Computed values

Bi<sub>2</sub>La<sub>3</sub>Te in P-3m1; r2SCAN meta-GGA; lattice parameter along the a axis: 4.676 Å; lattice parameter c: 11.43 Å; density ρ: 7.385 g cm⁻³; average nearest-neighbor distance: 3.292 Å; minimum atomic pair distance r<sub>min</sub>: 3.281 Å
InGaZnO<sub>4</sub> (IGZO) in R3m, Ir substitutional on In, 1 of 7 replaced; r2SCAN meta-GGA; lattice parameter along the a axis: 3.302 Å; lattice parameter c: 25.68 Å; average distance from the dopant site to its 6 nearest neighbors: 2.084 Å; volumetric strain based on volume per atom: -0.821 %
Fe<sub>3</sub>Si (triiron silicide) in Fm-3m, Bi substitutional on Fe (next to 8 Fe), 1 of 24 replaced; r2SCAN meta-GGA; lattice parameter along the a axis: 5.713 Å; average distance from the dopant site to its 8 nearest neighbors: 2.524 Å; volumetric strain based on volume per atom: 4.972 %
C<sub>2</sub>PSbTi<sub>4</sub> in P-6m2; r2SCAN meta-GGA; lattice parameter along the a axis: 3.208 Å; lattice parameter c: 12.33 Å
NbS (niobium monosulfide) in P-3m1, Zr substitutional on Nb, 1 of 18 replaced; r2SCAN meta-GGA; lattice parameter along the a axis: 3.304 Å; lattice parameter c: 6.654 Å; average distance from the dopant site to its 6 nearest neighbors: 2.554 Å; volumetric strain based on volume per atom: 0.756 %
wurtzite-stannite Cu<sub>2</sub>MnS<sub>4</sub>Si; r2SCAN meta-GGA; lattice parameter along the a axis: 7.492 Å; cell length b: 6.377 Å; lattice parameter c: 6.161 Å [measured: a = 7.543, b = 6.446, c = 6.193 Å (single crystal, 293 K, single-crystal X-ray diffraction, on the paper's own axes)]
TiSi<sub>2</sub> (titanium disilicide) in P3<sub>2</sub>12, Ni substitutional on Ti, 1 of 9 replaced; r2SCAN meta-GGA; lattice parameter along the a axis: 4.678 Å; lattice parameter c: 6.519 Å; average distance from the dopant site to its 10 nearest neighbors: 2.661 Å; volumetric strain based on volume per atom: -1.557 %
HgMgS<sub>4</sub>Zn<sub>2</sub> in R3m; HSE06 hybrid DFT; lattice parameter along the a axis: 3.959 Å; lattice parameter c: 39.01 Å; density ρ: 4.552 g cm⁻³; average nearest-neighbor distance: 2.395 Å; minimum atomic pair distance r<sub>min</sub>: 2.346 Å
YRu2Ga2B in P4/mmm, Ir substituting for Ru, 1 in 8; r2SCAN meta-GGA; lattice parameter along the a axis: 4.153 Å; lattice parameter c: 5.434 Å; average distance from the dopant site to its 2 nearest neighbors: 2.093 Å; volumetric strain based on volume per atom: 0.168 %
TaW2MoSe8 in P-6m2; r2SCAN+rVV10; lattice parameter along the a axis: 3.341 Å; lattice parameter c: 26.12 Å
CoMn<sub>3</sub> in P4/mmm; r2SCAN meta-GGA (remark: doubtful); lattice parameter along the a axis: 3.005 Å; lattice parameter c: 5.794 Å
Al<sub>4</sub>Cu<sub>2</sub>Ir<sub>2</sub>Ru in C2, Fe substitutional on Ru, 1 of 4 replaced; r2SCAN meta-GGA; lattice parameter along the a axis: 5.688 Å; cell length b: 5.689 Å; lattice parameter c: 9.150 Å; average distance from the dopant site to its 8 nearest neighbors: 2.435 Å; volumetric strain based on volume per atom: -0.781 %